Benchmark for jacutingaite-type Pd2HgSe3

### Lattice constant a
| source | value | notes |
|---|---|---|
| DFT (PBE) | 7.473 Å | calculated |
| lab | 7.31 Å | powder diffraction |

### Lattice constant c
| source | value | notes |
|---|---|---|
| DFT (PBE) | 5.422 Å | calculated |
| lab | 5.283 Å | powder diffraction |